HSEsol+SOC run on PdIn in P63/mmc finished: volume = 19.6 Å³ per atom
PET-OMat-S (machine-learned potential) run on CsRbLi4BiSb in Pmm2, P = 2 GPa finished: volume = 28.8 Å³ per atom
r2SCAN run on CuNi5B6 in Cm (remark: without LO-TO splitting) finished: highest zone-center phonon frequency = 781 cm⁻¹
PET-OMat-S (machine-learned potential) run on Sc2PtPd in P4/mmm finished: bulk modulus = 122 GPa
PET-MAD-S 1.6 (machine-learned potential) run on InGa3N3Sb in P3m1 finished: volume = 16.6 Å³ per atom
DD-r2SCANH run on Na3AuSe2 in R-3c, cell parameters taken from Na3AuS2 finished: calculated band gap = 3.92 eV
PBEsol run on Zn2GeSiAs4 in I-4 (remark: without LO-TO splitting) finished: highest zone-center phonon frequency = 379 cm⁻¹
r2SCAN run on Ba4P2IBr in P2/m finished: lowest optical phonon at the zone centre (negative if imaginary) = 49.14 cm⁻¹
LC-ωPBE run on antimony(III) selenide in P21/m (remark: doubtful) finished: calculated smallest direct gap = 3.847 eV [experiment: Sb2Se3 (orthorhombic, Pnma): smallest direct gap = 1.17 eV (298 K)]
PBEsol run on KSr2AsO in P4/mmm (remark: doubtful: two programs disagree under PBEsol; without LO-TO splitting) finished: highest zone-center phonon frequency = 396 cm⁻¹
r2SCAN+rVV10 run on Sr2BiSbO6 in R-3 (remark: doubtful: it includes the strain energy of another functional's geometry) finished: energy of mixing from SrBiO3 and SrSbO3 in the R-3 structure = -148.5 meV/atom
PBEsol run on BaAgSn3 in I4mm finished: lattice constant a = 4.994 Å, lattice constant c = 11.23 Å, density = 7.133 g/cm³, mean distance to the nearest neighbour = 2.938 Å
PET-OMAD-S (machine-learned potential) run on CsLiTeBr6 in P312 finished: formation energy = -1.10 eV per atom
PBEsol run on Al2SiSe in I-42d finished: elastic constant C13 = 47.87 GPa, elastic constant C33 = 95.04 GPa, elastic constant C44 = 39.69 GPa, Poisson's ratio (Hill average) = 0.288, longitudinal speed of sound in a polycrystal = 6.048 km/s, transverse speed of sound in a polycrystal = 3.302 km/s
rVV10 run on β-SeO2 in Pmc21, +0.8% biaxial strain in the (001) plane finished: volume = 14.7 Å³ per atom [experiment: unstrained SeO2 (P42/mbc): volume = 14.58 Å³/atom (139 K, diffraction)]
HSE06 run on Fe2PtPd in P4/mmm finished: density of states within about 0.2 eV of the Fermi level = 0.393 states/eV per atom, spin polarisation near the Fermi level = -58.99 %, shear modulus (Hill average) = 72.52 GPa, Young's modulus (Hill average) = 189.8 GPa, elastic constant C11 = 221.2 GPa, elastic constant C12 = 136.1 GPa
TASK run on CdIn2GeN4 in I-42m finished: mean electron effective mass = 0.10 electron masses
r2SCAN run on ordered Cd0.75Zn0.25O in Cmmm finished: density = 7.822 g/cm³, lattice constant a = 6.551 Å, lattice constant b = 9.201 Å, lattice constant c = 3.287 Å, mean distance from the Cd site to its 6 nearest neighbours = 2.347 Å
PBEsol run on In3Al3AsN4Sb in Cm finished: formation energy = -0.31 eV per atom
HSE06 run on Hf2TiRh9 in P-3m1 finished: lowest optical phonon at the zone centre (negative if imaginary) = 93.47 cm⁻¹
SevenNet-l3i5 (machine-learned potential) run on Sc3Ni2Cd in P4/mmm finished: lowest optical phonon at the zone centre (negative if imaginary) = 55.25 cm⁻¹
PET-OMat-S (machine-learned potential) run on Hf2Al in I4/mcm finished: lowest optical phonon at the zone centre (negative if imaginary) = 65.86 cm⁻¹
r2SCAN run on Ag7Cu in Fmmm finished: density of states within about 0.2 eV of the Fermi level = 0.262 states/eV per atom
r2SCAN+SOC run on LaPdSi in I41md, +1.5% axial strain in the [110] direction finished: volume = 22.5 Å³ per atom